First-principles data

When the neutral Hf vacancy (V_Hf) (site 2 of 2) in Pt12FeHf3 (P4/mmm) (32-atom simulation cell, with respect to the elemental phases) is calculated with PBEsol, the ΔE_f is 5.3 eV.
We ran PBEsol on Ru3Hf5 (P4/mmm) and found that its N(E) within ~0.4 eV of E_F is 0.707 states/eV per atom.
We ran r2SCAN on a neutral Au antisite on the vanadium site (Au_V) in AuIrV6 (Pm-3) (32-atom simulation cell, with respect to the elemental phases) and found that its ΔE_f is 1.0 eV.
We ran r2SCAN on S at the F position (S_F) (site 4 of 4) in Zn3Sr4F14 (P-62m) (1 out of 28) and found that its lattice constant a is 6.830 Å, its lattice constant c is 7.208 Å, its average distance from the dopant site to its 3 nearest neighbors is 2.229 Å and its ΔV/V (per-atom volumes) is 3.319 %.
We ran PET-OMat-S (machine-learned potential) on the (010) surface of In4AsSb3 (C2/m) (6.2 Å film) and found that its γ_surf is 0.4 J/m^2.
We ran HSE06 on Sn2RbKS2O (C2/m) and found that its volume per atom is 32 Å³/atom.
We ran r2SCAN on the (010) surface of WTi2VC4 (C2/m) (7.5 Å film) and found that its γ_surf is 3.3 J/m^2.
When Cd at the Al position (Cd_Al) (4-fold site) in brownmillerite-type Al2Ca2O5 (1 out of 8) is calculated with LDA (remark: doubtful: the moment doesn't fit the electron count, so bands are partly filled on this k-mesh), the total spin moment m_s of the cell is 0.777 μ_B and the largest atomic spin magnetic moment is 0.106 μ_B.
When a (10-10) slab of Zn6Pt3Sr2 (slab thickness of about 13 Å, surface indexed in the ordered cell) is calculated with LDA, the N(E) within ~0.2 eV of E_F is 0.414 states/eV per atom.
We ran r2SCAN+SOC on Ti3Ba3PO8 (P1) (middle dopant–dopant configuration) (remark: doubtful: it includes the strain energy of another functional's geometry) and found that its E(pair) − E(isolated defects) is -3.483 eV.
When WMo3Se6Te2 (P-6m2) is calculated with DD-RSH-CAM, the theoretical width of the largest electronic gap close to E_F is 0.993 eV and the theoretical E_LUMO − E_HOMO is 0.993 eV.
When Ni3Ta (P6_3/mmc) is calculated with MACE-MPA-0 (machine-learned potential), the volume per atom is 12 Å³/atom. Measurements on Ni3Ta (Pmmn) find a volume of 12.34 Å³/atom (diffraction).
We ran BLYP on ZnAgCuBr4 (P222) and found that its direction-averaged hole mass m_h (harmonic mean) is 1.695 m₀, its polycrystalline shear modulus in the Voigt-Reuss-Hill approximation is 6.08 GPa, its Young's modulus (Voigt–Reuss–Hill average) is 16.71 GPa, its Γ-point frequency of the computational cell's topmost phonon branch is 190.5 cm-1, its alloy formation enthalpy from the P-42m parent compounds Cu2ZnBr4 and Ag2ZnBr4 is 2.907 meV per atom and its isotropic Poisson ratio (VRH) is 0.375.
When As at the Se position (As_Se) in SnAuScS2Se (Cmcm) (1 out of 6) is calculated with HSE06 (remark: doubtful), the total spin moment m_s of the cell is 0.250 μ_B and the largest atomic spin magnetic moment is 0.061 μ_B.
We ran MACE-MPA-0 (machine-learned potential) on a neutral Ag interstitial (Ag_i) in AgNaO (Cmme) (24-atom simulation cell, with respect to the elemental phases) and found that its ΔE_f is 2.1 eV.
We ran PBEsol on Pt at the Ta position (Pt_Ta) (site 1 of 3) in Ta5Si3 (Fmmm) (1 out of 20) and found that its N(E) within ~0.4 eV of E_F is 0.412 states/eV per atom.